Calculated properties

In experiments on unstrained GeO2 (P42/mnm), the volume is 9.20 Å³/atom (diffraction). We ran SevenNet-l3i5 (machine-learned potential) on argutite (GeO2) (-0.8% uniaxial strain along [100]) and found that its cell volume per atom is 9.7 Å3/atom.